First-principles data

r²SCANh predicts that Li3GaP2 in Cmce, #64 has a V/N of 16.3 Å3/atom.
r²SCAN+rVV10 gives RbRu2P2 in I4/mmm, #139 a V/N of 20.9 Å3/atom.
r²SCAN+rVV10 gives CsCuCl3 in R-3, #148 a V/N of 45.6 Å3/atom. In experiments on CsCuCl3 (P6122), the volume is 26.94 Å³/atom (diffraction).
r²SCAN gives MgZrF6 in R-3, #148 a V/N of 15.1 Å3/atom.
GGA-PBE predicts that MnCr3N4 in P-6m2 has a V/N of 8.0 Å3/atom.
r²SCAN+rVV10 predicts that YBiV2O8 in I-4 has a V/N of 12.1 Å3/atom.
GGA-PBE gives Li3UO4 in I4/mmm, #139 a V/N of 10.7 Å3/atom.
r²SCAN predicts that NdSmO3 in Cmc21, #36 has a V/N of 15.4 Å3/atom.
GGA-PBE gives Ba3Os2O9 in R-3m, #166 a V/N of 14.2 Å3/atom.
r²SCAN gives CsLiCd2S3 in P2221, #17 a V/N of 26.0 Å3/atom.
r²SCAN+rVV10 gives KNa2Bi in Fm-3m, #225 a V/N of 29.8 Å3/atom.
r²SCAN predicts that KFe3O6·2H2O in P1, #1 has a V/N of 9.9 Å3/atom.
r²SCAN gives Hf2MnIr in Fm-3m a V/N of 16.5 Å3/atom.
HSE gives CaWO4 in I41/amd, #141 a V/N of 15.2 Å3/atom. Measurements on CaWO4 (I41/a) find a volume of 13.04 Å³/atom (298 K, diffraction).
r²SCAN gives WBO4 in I41/amd, #141 a V/N of 8.8 Å3/atom.
r²SCAN gives monoclinic GeP in C2/m a V/N of 22.8 Å3/atom. Measurements on it find a volume of 20.75 Å³/atom (90 K, diffraction).
GGA-PBE gives Gd6S11 in C2, #5 a V/N of 21.8 Å3/atom.
r²SCAN predicts that BaRhSi in P4/nmm, #129 has a V/N of 28.2 Å3/atom.
r²SCAN gives Pd3CuSn8 in Pm-3m, #221 a V/N of 22.6 Å3/atom.
optB86b-vdW predicts that CsGaCl4 in P21/m, #11 has a V/N of 30.7 Å3/atom. Experimentally, CsGaCl4 (Pnma) has a volume of 32.73 Å³/atom (diffraction).
r²SCAN predicts that alpha-GaAsO4 has a V/N of 13.8 Å3/atom. In experiments on GaAsO4 (P3121), the volume is 13.61 Å³/atom (173 K, diffraction).
r²SCAN+rVV10 gives TlSmTe2 in R-3m a V/N of 35.3 Å3/atom.
r²SCAN gives Ti2NbAl in Fm-3m, #225 a V/N of 16.7 Å3/atom.
r²SCAN+rVV10 gives PtBr2 in I41/a, #88 a V/N of 30.9 Å3/atom.
r²SCAN gives YCo4Ni in P-6m2, #187 a V/N of 13.7 Å3/atom.
r²SCAN gives MnCoB in P-62m, #189 a V/N of 9.3 Å3/atom.
r²SCAN gives SrCoNi4 in Cmmm a V/N of 14.4 Å3/atom.
r²SCAN gives Zr2FeCo2NiSi4 in P-4m2 a V/N of 13.5 Å3/atom.
GGA-PBE predicts that LaTaO4 in Cmcm, #63 has a V/N of 14.6 Å3/atom. Experimentally, LaTaO4 (Cmc21) has a volume of 13.70 Å³/atom (diffraction).
r²SCAN+D4 gives AlSb2Te2Br5 in P-1, #2 a V/N of 36.4 Å3/atom.
r²SCAN+rVV10 gives CoVO3 in Pnma, #62 a V/N of 10.1 Å3/atom.
r²SCAN gives Sr2CePtO6 in C2/m, #12 a V/N of 14.2 Å3/atom.